| formula | space group | case | functional | remark | result | experiment |
|---|---|---|---|---|---|---|
| cubic Cd3P2 | Pn-3m | - | DFT-r2SCAN | - | crystal density 5.561 g/cc; average nearest-neighbor distance 2.685 Å; a-axis lattice constant 6.200 Å; average Cd-site bond length (4 nearest neighbors) 2.685 Å | a = 6.06 Å (diffraction); Cd3P2 (P42/nmc): density 5.6 g/cm³ (300 K, X-ray) |
| Ru3Pt2 | P-3m1 | - | DFT-PBE | - | crystal density 13.93 g/cc; average nearest-neighbor distance 2.543 Å; a-axis lattice constant 4.233 Å; c-axis lattice parameter 5.325 Å; average Pt-site bond length (11 nearest neighbors) 2.712 Å | - |
| rhombohedral Hg2PBr | R3m | - | PBE+D3(BJ) | - | crystal density 7.130 g/cc; average nearest-neighbor distance 2.578 Å; a-axis lattice constant 4.334 Å; c-axis lattice parameter 22.00 Å; average P-site bond length (4 nearest neighbors) 2.493 Å | - |
| cubic CdK6Cl8 | Fm-3m | - | DFT-PBE | - | crystal density 2.100 g/cc; average nearest-neighbor distance 2.942 Å; a-axis lattice constant 12.59 Å; average K-site bond length (6 nearest neighbors) 3.167 Å | - |
| hexagonal ZnBa2S3 | P-6 | - | DFT-PBE | - | crystal density 3.319 g/cc; average nearest-neighbor distance 2.550 Å; a-axis lattice constant 7.426 Å; c-axis lattice parameter 4.571 Å; average Zn-site bond length (3 nearest neighbors) 2.278 Å | ZnBa2S3 (orthorhombic, Pnma): density 4.5 g/cm³ (experimental) |
| orthorhombic AgNi | Cmmm | - | DFT-PBEsol | - | crystal density 10.12 g/cc; average nearest-neighbor distance 2.600 Å; a-axis lattice constant 2.815 Å; cell length b 4.443 Å; c-axis lattice parameter 4.371 Å; average Ni-site bond length (14 nearest neighbors) 2.787 Å | - |
| orthorhombic Co9NbTaTi | Amm2 | +2% strain applied along the [100] axis | DFT-PBE | doubtful: the cells may be in different spin or electronic states, so their differences needn't come from the stated change | crystal density 9.831 g/cc; average Poisson strain -0.471 % | - |
| In2GaN2Sb | Imm2 | - | DFT-r2SCAN | - | crystal density 6.532 g/cc; average nearest-neighbor distance 2.155 Å; a-axis lattice constant 3.767 Å; cell length b 10.98 Å; c-axis lattice parameter 5.518 Å; average N-site bond length (4 nearest neighbors) 2.167 Å | - |
| monoclinic AlGa3As4 | Pc | - | DFT-PBEsol | - | crystal density 4.833 g/cc; average nearest-neighbor distance 2.461 Å; a-axis lattice constant 6.962 Å; cell length b 8.053 Å; c-axis lattice parameter 6.963 Å; angle β between the conventional lattice vectors a and c 109.4 ° | - |
| rhombohedral SnCdN2 | R3m | - | DFT-PBE | - | crystal density 6.598 g/cc; average nearest-neighbor distance 2.108 Å; a-axis lattice constant 3.561 Å; c-axis lattice parameter 17.81 Å; average Cd-site bond length (4 nearest neighbors) 2.247 Å | - |
| orthorhombic SiSn | Pmm2 | - | DFT-PBE | - | crystal density 4.379 g/cc; average nearest-neighbor distance 2.582 Å; a-axis lattice constant 4.259 Å; cell length b 4.298 Å; c-axis lattice parameter 12.16 Å; average Sn-site bond length (4 nearest neighbors) 2.670 Å | - |
| orthorhombic TiCaO2Cl2 | Pmm2 | - | PBE+D3(BJ) | - | crystal density 2.880 g/cc; average nearest-neighbor distance 2.192 Å; a-axis lattice constant 3.413 Å; cell length b 3.839 Å; c-axis lattice parameter 8.398 Å; average Ca-site bond length (6 nearest neighbors) 2.424 Å | - |
| orthorhombic WNbO5 | Amm2 | - | DFT-PBE | - | crystal density 6.137 g/cc; average nearest-neighbor distance 1.928 Å; a-axis lattice constant 3.853 Å; cell length b 3.830 Å; c-axis lattice parameter 13.08 Å; average Nb-site bond length (5 nearest neighbors) 1.957 Å | - |
| VN | P63/mmc | - | DFT-PBE | - | crystal density 6.203 g/cc; average nearest-neighbor distance 2.069 Å; a-axis lattice constant 2.752 Å; c-axis lattice parameter 5.301 Å; minimum nearest-neighbour distance for V 2.069 Å | VN (cubic, Fm-3m): density 6.04 g/cm³ |
| orthorhombic Sn2PdAg5 | Pmm2 | - | DFT (LDA) | - | crystal density 10.72 g/cc; average nearest-neighbor distance 2.822 Å; a-axis lattice constant 4.661 Å; cell length b 5.743 Å; c-axis lattice parameter 5.111 Å; average Pd-site bond length (12 nearest neighbors) 2.885 Å | - |
| Ca2TiMnBi4 | P-4m2 | - | DFT-PBEsol | doubtful | crystal density 8.017 g/cc; average nearest-neighbor distance 3.014 Å; a-axis lattice constant 4.411 Å; c-axis lattice parameter 10.85 Å; average Ti-site bond length (8 nearest neighbors) 2.967 Å | - |
| tetragonal TiHfO4 | P-4m2 | - | DFT-PBE | - | crystal density 7.478 g/cc; average nearest-neighbor distance 1.994 Å; a-axis lattice constant 3.510 Å; c-axis lattice parameter 5.232 Å; average Ti-site bond length (4 nearest neighbors) 1.968 Å | TiHfO4 (Pbcn): density 7.21 g/cm³ |
| tetragonal TaLaMg2O6 | P4/mmm | - | DFT-r2SCAN | - | crystal density 4.994 g/cc; average nearest-neighbor distance 2.205 Å; a-axis lattice constant 4.259 Å; c-axis lattice parameter 8.516 Å; average La-site bond length (6 nearest neighbors) 2.206 Å | - |
| monoclinic NiIr3Si4 | Pm | - | DFT-PBEsol | - | crystal density 11.34 g/cc; average nearest-neighbor distance 2.378 Å; a-axis lattice constant 5.380 Å; cell length b 3.358 Å; c-axis lattice parameter 6.060 Å; angle β between the conventional lattice vectors a and c 90.16 ° | - |
| tetragonal GeSb2Te4 | I-4m2 | - | DFT-PBEsol | - | crystal density 6.431 g/cc; average nearest-neighbor distance 2.961 Å; a-axis lattice constant 6.003 Å; c-axis lattice parameter 11.85 Å; average distance from the Te site to its first coordination shell 2.997 Å | GeSb2Te4 (stable, layered, R-3m): density 6.467 g/cm³ (calculated from lattice parameters) |
| hexagonal CoLiO2 | P6_3mc | - | DFT-PBE | - | crystal density 4.891 g/cc; average nearest-neighbor distance 1.968 Å; a-axis lattice constant 2.838 Å; c-axis lattice parameter 9.531 Å; minimum nearest-neighbour distance for Co 1.931 Å | a = 2.806, c = 9.52 Å (O2); CoLiO2 (layered, R-3m): density 5.1 g/cm³ (theoretical density) |
| cubic Hg2CuZr | F-43m | +1% equibiaxial strain in (001) | DFT-r2SCAN | - | crystal density 12.29 g/cc; average nearest-neighbor distance 2.901 Å; d_min(Zr–first shell) 2.901 Å; maximum first-shell Zr–neighbour separation r_max 2.901 Å; out-of-plane strain ε_⊥ for the (001) orientation -1.757 % | - |
| Co2SiO4 | I-42m | - | DFT (LDA) | - | crystal density 4.304 g/cc; average nearest-neighbor distance 1.715 Å; a-axis lattice constant 4.532 Å; c-axis lattice parameter 7.888 Å; average Co-site bond length (4 nearest neighbors) 1.913 Å | Co2SiO4 (olivine, Pnma): density 4.716 g/cm³ (298 K, X-ray diffraction) |
| rhombohedral ZrPbS3 | R3m | - | rev-vdW-DF2 | - | crystal density 5.323 g/cc; average nearest-neighbor distance 2.614 Å; a-axis lattice constant 3.737 Å; c-axis lattice parameter 30.53 Å; average S-site bond length (3 nearest neighbors) 2.613 Å | - |